Calculated properties

Compound & Symmetry & System & Functional & Remark & Result & observed \\
\hline
Al19CrO30 & P1 & - & r2SCAN+U & without LO-TO splitting & maximum zone-center phonon frequency (no LO-TO splitting) 888 1/cm & - \\
CuScS$_2$ & P6$_3$mc, no. 186 & - & DFT-r2SCAN & - & shear modulus of elasticity 41 GPa; modulus of elasticity 107 GPa & - \\
CsLiBe2I4Cl2 & P1 & - & r2SCAN+rVV10 & - & mass density 3.76 g/cm3; E$_{hull}$ (compound itself excluded from the hull) 32 meV per atom; E$_{coh}$ 3.19 eV/atom & - \\
KGaO$_2$ & I$\bar{4}$2d, no. 122 & - & DFT-r2SCAN & - & total magnetic moment per atom 0.00 μB per atom & - \\
FeSi2 & Cmce & - & r2SCAN's bands fitted to HSE06's (with spin-orbit coupling) & - & energy gap E$_g$ of the band structure used, at the HSE06+SOC level 1.60 eV & - \\
SnGeTe$_2$(111) & Cm, no. 8 & - & DFT-r2SCAN & - & E$_{surf}$ 0.20 J/m2 & - \\
Ti$_3$Sb & Pm$\bar{3}$n, no. 223 & - & DFT-PBEsol & - & total magnetic moment per atom 0.00 μB per atom & - \\
MnTcO$_3$ & Pnma, no. 62 & - & r2SCAN+U & - & total magnetic moment per atom 0.00 μB per atom & - \\
HfPo$_2$Te$_3$ & Cmcm, no. 63 & - & r2SCAN, intrinsic part, bands filled at 300 K & - & spin-Hall conductivity (SHC) at the r²SCAN level 212 ħ/e S/cm; SHC for spin along the spin-current direction (r2SCAN) 283 ħ/e S/cm & - \\
SiC$_3$ & P4$_2$/nmc, no. 137 & - & DFT-HSE06 & - & calculated E$_g$^dir 2.40 eV & - \\
WReB$_4$ & Pmma, no. 51 & - & DFT-r2SCAN & - & shear modulus of elasticity 277 GPa; modulus of elasticity 653 GPa & - \\
Ca$_2$CdSb$_2$ & Cmc2$_1$, no. 36 & - & r2SCAN+rVV10 & - & mass density 4.95 g/cm3; E$_{hull}$ (compound itself excluded from the hull) -36 meV per atom; E$_{coh}$ 3.23 eV/atom & - \\
CaWO$_4$ & Cmcm, no. 63 & - & r2SCAN0 & without LO-TO splitting & maximum zone-center phonon frequency (no LO-TO splitting) 1003 1/cm & CaWO4 (I41/a): highest zone-centre phonon 911 cm⁻¹ (room-temperature Raman scattering) \\
AuHg$_2$ & I4/mcm, no. 140 & - & DFT-r2SCAN & - & bulk modulus 62 GPa & - \\
rhombohedral Ni$_3$C & - & - & DFT-r2SCAN & - & shear modulus of elasticity 71 GPa; modulus of elasticity 193 GPa & - \\
Cu$_3$Ge$_{15}$O$_{26}$ & Cm, no. 8 & - & DFT-r2SCAN & - & total magnetic moment per atom 0.00 μB per atom & - \\
KNaGdScS$_4$ & P2/m, no. 10 & - & DFT-r2SCAN & - & average volume per atom 23.1 Å3/atom & - \\
HgCdTe2 & R3m & - & DFT-r2SCAN & - & mass density 6.68 g/cm3; E$_{hull}$ (compound itself excluded from the hull) 4 meV per atom; E$_{coh}$ 1.90 eV/atom & - \\
Zn(OH)$_2$·H$_2$O & R3, no. 146 & - & DFT-r2SCAN & - & total magnetic moment per atom 0.00 μB per atom & - \\
MoI$_3$ & Pmmn, no. 59 & - & r2SCAN+rVV10 & - & average volume per atom 36.0 Å3/atom & - \\
Cu3ZrTeI5 & P31 & - & r2SCAN+rVV10 & - & shear modulus of elasticity 11 GPa; modulus of elasticity 29 GPa & - \\
RbBa3O2 & Pmmn & (001) surface & DFT-r2SCAN & - & E$_{surf}$ 0.11 J/m2 & - \\
Y$_3$O$_3$N & R$\bar{3}$m, no. 166 & wavelength: 266, thickness: 1000, diameter: 30, bias: 2, gap: HSE06, bands: semilocal & HSE06, with r2SCAN's spin-orbit correction & - & calculated photodiode band gap 3.33 eV & - \\
MgBe$_4$Se$_4$S(11$\bar{2}$0) & R3m, no. 160 & - & r2SCAN+rVV10 & - & E$_{surf}$ 0.65 J/m2 & - \\